First-principles data

| Crystal | Space group | Case | expt. | Method | Cell volume per atom [Å³/atom] |
|---|---|---|---|---|---|
| MoN | P63/mmc | -4.5% uniaxial strain along [0001] | unstrained MoN (P63mc): volume 10.01 Å³/atom (diffraction) | PET-OMAD-S (machine-learned potential) | 9.7 |
| AlGaBi2 | P4/mmm | - | - | PBE | 25.9 |
| VFeTiO5 | Cm | - | - | PBEsol | 11.0 |
| PdPb2 | I4/mcm | - | volume 22.95 Å³/atom (diffraction) | PBEsol | 22.9 |
| MoHf | Cmmm | - | - | MACE-MPA-0 (machine-learned potential) | 18.4 |
| WTiCs<sub>2</sub>Br<sub>6</sub> | P-3m1 | - | - | PET-MAD-S 1.6 (machine-learned potential) | 30.5 |
| PtNbS<sub>4</sub> | C2/m | - | - | PBE+D3(BJ) | 18.8 |
| ordered Mg<sub>0.4</sub>Zn<sub>0.6</sub>O | Cm | biaxially strained by -1.5% in the (001) plane | - | PBE | 12.1 |